Task: estimate the GGA-PBEsol result for SnSi8C(010) surface (Cm) (5.6 Å film).
Answer: E_surf 1.20 J/m²

Task: estimate the LDA result for Ga7P4As3 (Cm).
Answer: computed widest gap in the density of states around EF 0.949 eV and computed occupied-unoccupied gap 0.949 eV

Q: What does r2SCAN+SOC give for Ga3Pt2Sc3 (P-62m)?
A: The density of states N(E) averaged over approximately EF ± 0.2 eV is 0.488 states/eV per atom.

Q: What does GGA-PBEsol give for L12 PtFe3 (Pm-3m)?
A: The net magnetization is 2.02 μ_B/atom.
Measurements on PtFe3 (Pm-3m) find a saturation moment per atom of 2.2 μB (Cu3Au (L1_2) type, ordered, extrapolated to 0 K, magnetization).

Task: estimate the vdW-DF2 result for Ru2O5 (C2/c).
Answer: density of states N(E) averaged over approximately EF ± 0.4 eV 0.649 states/eV per atom

Task: estimate the vdW-DF2 result for ZnAgSr2 (Pm).
Answer: density of states N(E) averaged over approximately EF ± 0.4 eV 0.699 states/eV per atom

Q: What does HSE give for Fe2P (Pnma)?
A: The computed band gap Eg is 0.00 eV.
In the lab, Fe2P (P-62m) shows a band gap of 0 eV (metallic, no gap).

Q: What does HSE give for VTiTa3C5(110) surface (I4mm) (4.4 Å film) (remark: doubtful: it includes the strain energy of another functional's geometry)?
A: The E_surf is 1.85 J/m².

Q: What does r²SCAN give for a hafnium-on-zirconium substitution (Hf_Zr) in GaNiZr (P-62m) (1 in 9)?
A: The ΔE_sub is 0.07 eV.

Task: estimate the SevenNet-0 (machine-learned potential) result for Sn8Rh5Ir (P-1).
Answer: average volume per atom 20.4 Å^3/atom

Task: estimate the r²SCAN result for a neutral ruthenium monovacancy (V_Ru) (next to 6 Rh and 6 Ru) in Rh7Ru5 (P2/m) (24-atom cell, Ru-rich).
Answer: formation energy 2.35 eV

Q: What does GGA-PBEsol give for a selenium-on-antimony substitution (Se_Sb) (next to 4 Ga) in AlGaAsSb (P3m1) (1 in 9) (remark: doubtful)?
A: The ΔE_sub is -0.17 eV.

Task: estimate the r2SCAN+D3(BJ) result for a neutral gallium self-interstitial (Ga_i) in Ga5Ta6 (P6_3/mmc) (44-atom cell).
Answer: density of states N(E) averaged over approximately EF ± 0.4 eV 0.338 states/eV per atom

Q: What does GGA-PBEsol give for Ti substituting for Zn in chalcopyrite ZnGeAs2 (I-42d) (1 in 8)?
A: The total spin moment per cell is 1.926 μ_B and the highest spin moment of any atom is 1.055 μ_B.

Task: estimate the revTPSS result for Cu2C3S3 (P-1) (remark: doubtful: it includes the strain energy of another functional's geometry).
Answer: E_f 0.09 eV/atom

Task: estimate the GGA-PBEsol result for an iodine-on-selenium substitution (I_Se) (site 1 of 2) in ordered PbS0.625Se0.375 (P-1) (1 in 6).
Answer: lattice parameter a 4.240 angstrom, unit-cell edge length b 9.494 angstrom, lattice constant c 11.25 angstrom, average distance from the impurity site to the 6 nearest atoms 3.255 angstrom and volume change per atom 1.572 %